DFT results

Formula & Symmetry & Case & Method & Remark & Result & expt. \\
\hline
RhPt & R-3m & - & r2SCAN & - & average volume per atom 14.5 Å³ per atom & - \\
GeSiC2 & R3m & neutral C interstitial, 28-atom cell & PBEsol & - & total magnetic moment per cell 2 Bohr magnetons; maximum atom-resolved spin moment 0.350 Bohr magnetons & - \\
NbW$_{3}$S$_{3}$Se$_{4}$Te & Cm & - & r²SCAN+D3(BJ) & - & mean separation ⟨d⟩ between tungsten and its 6 closest neighbors 2.525 Å; mean separation ⟨d⟩ between niobium and its 6 closest neighbors 2.517 Å & - \\
Zr$_{2}$TiPtSi$_{4}$ & Pm & V$_{\mathrm{Si}}^{0}$ defect (next to 2 Pt, 2 Si, 2 Ti and 3 Zr), 32-atom cell, from the pure elements & PET-OMat-S (machine-learned potential) & - & E$_{form}$ 0.66 eV & - \\
BiSb$_{3}$SeTe$_{5}$ & Cm & V$_{\mathrm{Te}}^{0}$ defect (site 2 of 5), 30-atom cell & HSEsol & doubtful & computed gap between the highest occupied and lowest unoccupied levels 0.296 eV & - \\
VReSi4 & C2/m & - & r2SCAN & - & mean density of states in a window of roughly ±0.2 eV centred on E$_{F}$ 0.126 states/eV per atom & - \\
Th$_{2}$Al$_{5}$Pt & Amm2 & - & r2SCAN & doubtful: the cell and its end members may not have kept one structure & ΔH$_{mix}$ relative to ThPt$_{3}$ (P63/mmc) and ThAl$_{3}$ (P63/mmc) -88.88 meV per atom & - \\
Ni2Al5 & P63/mmc & - & SevenNet-l3i5 (machine-learned potential) & - & Hill shear modulus 37.17 GPa; modulus of elasticity (Hill average) 100.5 GPa; C11 146.1 GPa; C12 79.98 GPa; C13 98.35 GPa; C33 198.5 GPa & - \\
CsKTl$_{2}$O$_{2}$ & P$\bar{1}$ & - & MACE-MPA-0 (machine-learned potential) & - & formation energy per atom -1.03 eV atom⁻¹ & - \\
(001)-oriented quicksilver surface & Im$\bar{3}$m & 9.4 Å film & r²SCAN+D3(BJ) & - & ionization potential 5.19 eV & - \\
CdZn$_{3}$S$_{4}$ & P3m1 & V$_{\mathrm{Cd}}^{0}$ defect, 32-atom cell & PBEsol & - & computed largest energy gap near the Fermi level 1.760 eV; computed gap between the highest occupied and lowest unoccupied levels 0.000 eV & Cd0.25Zn0.75S (alloy, P63mc): band gap = 3.2 eV (film, optical absorption) \\
diamond-cubic germanium & - & - & PBE & doubtful & Hill shear modulus 38.97 GPa; modulus of elasticity (Hill average) 95.98 GPa; C11 99.39 GPa; C12 39.73 GPa; C44 46.59 GPa; VRH Poisson's ratio 0.232 & shear modulus = 55 GPa (polycrystal, 298 K), Young's modulus = 130 GPa, C11 = 129 GPa (single crystal, 300 K), C12 = 48 GPa (cubic, single crystal, 298 K), C44 = 67.1 GPa (diamond structure), Poisson's ratio = 0.279 \\
TiPtSe$_{4}$ & P$\bar{3}$m1 & Rh$_{\mathrm{Pt}}$ defect, 1 in 6 & PBE+D3(BJ) & - & a 3.636 Å; c 21.55 Å; average distance from the dopant site to its 6 nearest neighbors 2.466 Å; change in average atomic volume -0.633 % & - \\
(110)-oriented Na$_{2}$HgO$_{2}$ surface & I4/mmm & 9.8 Å film & PBE+D3(BJ) & - & ionization potential 4.79 eV & - \\
CdI2-type hafnium(IV) sulfide & - & free-standing 2D crystal, 2 layers & PBE0@PBE & - & E$_{vac}$ − E$_{CBM}$ 4.51 eV & - \\
Zn$_{2}$SSe & R3m & V$_{\mathrm{Zn}}^{0}$ defect (next to 1 S and 3 Se), 28-atom cell & PBE+D3(BJ) & - & computed largest energy gap near the Fermi level 1.854 eV; computed gap between the highest occupied and lowest unoccupied levels 0.000 eV & - \\
(11$\bar{2}$0)-oriented Hg$_{2}$AsI surface & R3m & 6.8 Å film & PBEsol & - & computed direct gap E$_{g}$,dir 1.612 eV & - \\
Sc$_{6}$CdIn & P$\bar{6}$m2 & Hg$_{\mathrm{In}}$ defect, 1 in 6 & SevenNet-0 (machine-learned potential) & - & substitution energy E$_{sub}$ 0.34 eV & - \\
VSi3C4 & P3m1 & (11-20) surface, 4.7 Å film & MACE-MPA-0 (machine-learned potential) & - & surface energy per unit area 2.23 J/m² & - \\
2H-tantalum(IV) selenide & P6$_{3}$/mmc & O$_{\mathrm{i}}^{0}$ defect, 24-atom cell, Ta-rich & rev-vdW-DF2 & doubtful: it includes the strain energy of another functional's geometry & E$_{form}$ -1.47 eV & - \\
VCrO$_{2}$Cl$_{2}$ & - & free-standing 2D crystal & HSE06 & - & total magnetic moment per atom 0.83 μ_B/atom & - \\
tetragonal tungsten silicide & I4/mmm & C$_{\mathrm{i}}^{0}$ defect, 27-atom cell, W-rich & RPBE & doubtful: it includes the strain energy of another functional's geometry & E$_{form}$ 5.11 eV & - \\
In$_{2}$Al$_{2}$BAs$_{5}$ & P1 & V$_{\mathrm{In}}^{0}$ defect (site 2 of 2), 30-atom cell & PBEsol & - & average displacement of first-nearest-neighbor atoms away from the defect site -0.369 Å; greatest distance moved by any host atom 0.523 Å & - \\
(11$\bar{2}$0)-oriented Hg$_{2}$SSe surface & P3m1 & 8.5 Å film & r2SCAN & - & E$_{vac}$ − E$_{CBM}$ 4.59 eV & - \\
In$_{2}$GaAs$_{2}$Sb & P3m1 & Te$_{\mathrm{As}}$ defect (next to 4 In), 1 in 8 & SCAN & doubtful: it includes the strain energy of another functional's geometry & substitution energy E$_{sub}$ 0.28 eV & - \\
(001)-oriented rocksalt titanium(III) nitride surface & Fm$\bar{3}$m & 14.9 Å film & PBE & - & mean density of states in a window of roughly ±0.2 eV centred on E$_{F}$ 0.467 states/eV per atom & - \\
SiGe$_{7}$ & P$\bar{4}$3m & - & WC & doubtful: it includes the strain energy of another functional's geometry & mixing energy relative to Si and Ge in the Fd$\bar{3}$m structure 7.764 meV per atom & - \\
AuInSe$_{2}$ & R3m & - & PET-OMAD-S (machine-learned potential) & - & Hill shear modulus 12.65 GPa; modulus of elasticity (Hill average) 35.01 GPa; C11 99.17 GPa; C12 68.91 GPa; C13 21.76 GPa; C33 62.22 GPa & - \\
CdZn2S3 & P3m1 & neutral S vacancy (site 4 of 6), 36-atom cell, from the pure elements & WC & doubtful: it includes the strain energy of another functional's geometry & E$_{form}$ 2.59 eV & - \\
Cd2SnO4 & - & (010) film, about 10 Å thick & AM05 & - & E$_{vac}$ − E$_{CBM}$ 5.16 eV & - \\
anatase hafnium(IV) oxide & - & Nb$_{\mathrm{Hf}}$ defect, under -0.5% of biaxial strain in the (001) plane, 1 in 10 & TPSS & - & total magnetic moment per cell 0.998 Bohr magnetons; maximum atom-resolved spin moment 0.672 Bohr magnetons & - \\
PdCoNi$_{5}$AgIn$_{4}$ & Pmm2 & - & r2SCAN & doubtful & average volume per atom 16.6 Å³ per atom & - \\